compound; space group; system; theory; remark; result; observed
ErS; Fm3̄m; ε_[001] = +2.4%, uniaxial; WC; not the ground state; "electronic density of states near the Fermi level (within about 0.2 eV) 7.575 states/eV per atom; mean Fermi velocity ⟨vF⟩ 0.304 10⁵ m/s; DOS spin polarization near EF -97.53 %; max. atomic spin moment ms 2.284 Bohr magnetons"; -
L12 CuAu₃; -; -; EAM (force field); -; cell volume per atom 15.7 Å³ per atom; volume 17.07 Å³/atom (diffraction)
ordered CsCl₀.₅Br₀.₅; P4/mmm; +1.2% isotropic strain within the (001) plane; PBE+D3(BJ); -; cell volume per atom 38.3 Å³ per atom; -
Ti₆GaAlC₂; P4/mmm; -; PW91; -; electronic density of states near the Fermi level (within about 0.2 eV) 0.593 states/eV per atom; -
AlInMnNi; P4/mmm; +1% isotropic strain within the (001) plane; DFT (PBEsol); -; computed E_gap 0.00 eV; -
PtCu; P6̄m2; -; SevenNet-0 (machine-learned potential); -; cell volume per atom 14.1 Å³ per atom; -
YGaAlN₃; Imm2; fixed InGaAlN₃ cell; DFT (PBE); -; "mean NN distance 2.062 Å; average of the 6 shortest interatomic distances from the Y site 2.289 Å"; -
B2 YRh; -; [001] axis strained by -2.25%, remaining dimensions unchanged; PET-OMAD-S (machine-learned potential); without LO-TO splitting; top zone-centre optical mode 156 cm^-1; -
AuAl; Cmmm; -; PET-OMat-S (machine-learned potential); -; formation enthalpy -0.29 eV atom⁻¹; AuAl (phase not stated): formation enthalpy -0.401 eV/atom (assumed ordered)
Co₂₀Ga₃C₆; Fm3̄m; -; DFT (PBE); -; formation enthalpy 0.04 eV atom⁻¹; -
InGaN2; P3m1; +3% biaxial strain in the (11-20) plane; r2SCAN meta-GGA; -; cell volume per atom 14.0 Å³ per atom; -
TiMoRu₃Co₃; P4mm; -; r2SCAN meta-GGA; -; "length of lattice vector a 3.700 Å; length of lattice vector c 7.411 Å; crystallographic density Dx 10.21 g/cc; mean NN distance 2.555 Å; d_min(Co–first shell) 2.510 Å; longest Co–neighbour distance in the first coordination sphere 2.617 Å"; -
BaCuCoAs₂; I4̄m2; -3% (001) biaxial strain, out-of-plane dimension fixed; MACE-MPA-0 (machine-learned potential); -; "elastic strain energy 15.85 meV per atom; average in-plane normal stress (+ tensile, − compressive) -4.429 GPa"; -
Bi3Te2Se; P3m1; -2.4% biaxial strain in the (0001) plane; GFN1-xTB (tight binding); -; "elastic strain energy 6.164 meV per atom; average in-plane normal stress (+ tensile, − compressive) -1.384 GPa"; -
Mg2ZnO3; P-3m1; +1% biaxial strain in the (11-20) plane, other dimensions held; optB88-vdW; -; "directional harmonic mean hole mass ⟨1/mh*⟩⁻¹ 1.136 m₀; elastic strain energy 2.525 meV per atom; average in-plane normal stress (+ tensile, − compressive) 4.065 GPa"; -
HfNbCN; P2₁/m; -; r2SCAN+D3(BJ); -; cell volume per atom 11.4 Å³ per atom; -